Computed values

Within DFT-PBEsol, antiperovskite La3InN [Pm-3m, #221] (remark: without LO-TO splitting) is found to have a highest Γ-point phonon frequency of 313 1/cm. Within PBE0@PBE, rhombohedral MgGeN2 [R-3m, #166] is found to have a calculated energy gap of 4.34 eV. In the lab, MgGeN2 (Pna21) shows a band gap of 4.28 eV (film, optical transmittance). Within GFN1-xTB (tight binding), zinc-blende InP (at 3 GPa) is found to have a volume of 25.6 Å³/atom. In experiments on InP (F-43m) at ambient pressure, the volume is 25.03 Å³/atom (diffraction). orthorhombic ordered Ga0.5Al0.5P0.5Sb0.5 [Pmm2, #25] (-3.6% uniaxial strain along [010]) was studied in DFT-PBEsol, where its bulk modulus B equals 71 GPa. antifluorite Li2O (+1.5% shear strain between [001] and [110]) was studied in DFT-PBEsol, where its calculated energy gap equals 4.87 eV. In experiments on unstrained Li2O (Fm-3m), the optical gap is 6.6 eV (optical absorption). tetragonal MgZn2S3 [I-4m2, #119] (on the lattice of CdZn2S3) was studied in DFT-PBEsol, where its CBM effective mass equals 0.19 m_e. Within AM05, zinc-blende ZnS [F-43m, #216] (at 1.5 GPa) is found to have a CBM effective mass of 0.18 m_e. When ZnS (zincblende, F-43m) at ambient pressure is measured, the electron mass is 0.34 m_e (average mass at zone centre). Within DFT-r2SCAN, tetragonal TiGa2 [I4/mmm, #139] (on the lattice of TiAl2) is found to have a basal-plane ρλ of 12.34 10⁻¹⁶ Ω m² and a ρλ figure of merit for c-axis transport of 16.27 10⁻¹⁶ Ω m².